Computed values

When FeRhPtCu (P4mm) is calculated with r2SCAN, the G-modulus is 62 GPa and the E-modulus is 169 GPa. We ran PBE on Li6B5C7 (P-62m) and found that its G-modulus is 124 GPa and its E-modulus is 296 GPa. We ran r2SCAN on PtTl₂ (I4/mcm, no. 140) and found that its G-modulus is 22 GPa and its E-modulus is 61 GPa. When V2Re (P-3m1) is calculated with r2SCAN, the G-modulus is 107 GPa and the E-modulus is 283 GPa. We ran r2SCAN on Ti₄C₃N (Pm-3m, no. 221) and found that its G-modulus is 210.4 GPa and its E-modulus is 503 GPa. We ran r2SCAN on W₅SiB₂ (I4/mcm, no. 140) and found that its G-modulus is 163 GPa and its E-modulus is 419 GPa. We ran r2SCAN+rVV10 on AuSiAsTe (I2₁2₁2₁, no. 24) and found that its G-modulus is 25 GPa and its E-modulus is 66.7 GPa. When Mn₅RhPd₂ (I4/mmm, no. 139) is calculated with r2SCAN, the G-modulus is 45 GPa and the E-modulus is 121 GPa. We ran r2SCAN on NbNi2 (I4/mmm) and found that its G-modulus is 72.5 GPa and its E-modulus is 196 GPa. When ScNi4Si (Cmmm) is calculated with r2SCAN, the G-modulus is 86 GPa and the E-modulus is 223 GPa. When CaMo₂B₆ (P6/mmm, no. 191) is calculated with PBE, the G-modulus is 150 GPa and the E-modulus is 371 GPa. In the lab, CrB2 (P6/mmm) shows a shear modulus of 175 GPa (single crystal, 300 K, rectangular parallelepiped resonance) and a Young's modulus of 540 GPa. We ran r2SCAN on CrB₂ (P6₃/mmc, no. 194) (spin-restricted) and found that its G-modulus is 235 GPa and its E-modulus is 550 GPa. We ran r2SCAN on UReB₄ (Cmmm, no. 65) and found that its G-modulus is 219 GPa and its E-modulus is 511 GPa. When CsP₂O₄N (Pmn2₁, no. 31) is calculated with r2SCAN, the G-modulus is 17 GPa and the E-modulus is 42 GPa. We ran r2SCAN on Mo₃B (Cmcm, no. 63) and found that its G-modulus is 156 GPa and its E-modulus is 398 GPa. When Ba₃SrB₈O₁₆ (P2/c, no. 13) is calculated with r2SCAN+rVV10, the G-modulus is 32 GPa and the E-modulus is 84 GPa.